Computed values

With DFT (r2SCAN), we obtain for Ba2GaAl in R3m (+3% biaxial strain in the (0001) plane) (remark: without LO-TO splitting) a highest phonon wavenumber at q = 0 (without LO–TO splitting) of 267 cm^-1.
Calculations on Bi2STeCl2 in P3m1 with optPBE-vdW (remark: without LO-TO splitting) yield a highest phonon wavenumber at q = 0 (without LO–TO splitting) of 238 cm^-1.
Calculations on hcp Al (+1.6% uniaxial strain along [0001], other dimensions held) with vdW-DF2 (remark: without LO-TO splitting) yield a highest phonon wavenumber at q = 0 (without LO–TO splitting) of 246 cm^-1.
With DFT-PBEsol, we obtain for Ag3TiF7 in R3m (+2% uniaxial strain along [11-20], other dimensions held) (remark: without LO-TO splitting) a highest phonon wavenumber at q = 0 (without LO–TO splitting) of 534 cm^-1.
With CHGNet 0.3.0 (machine-learned potential), we obtain for CdHg5Te6 in P3m1, #156 (-1.6% uniaxial strain along [0001]) (remark: without LO-TO splitting) a highest phonon wavenumber at q = 0 (without LO–TO splitting) of 115 cm^-1.
In experiments on unstrained CaWO4 (I41/a), the highest zone-centre phonon is 911 cm⁻¹ (room-temperature Raman scattering). Calculations on scheelite-type CaWO4 (+3% uniaxial strain along [001], other dimensions held) with DFT-PBEsol (remark: without LO-TO splitting) yield a highest phonon wavenumber at q = 0 (without LO–TO splitting) of 902 cm^-1.
With DFT-PBEsol, we obtain for Fr4ZnAs2 in R-3m (remark: without LO-TO splitting) a highest phonon wavenumber at q = 0 (without LO–TO splitting) of 317 cm^-1.
With rVV10, we obtain for NbMoSeTe3 in P3m1, #156 (remark: without LO-TO splitting) a highest phonon wavenumber at q = 0 (without LO–TO splitting) of 265 cm^-1.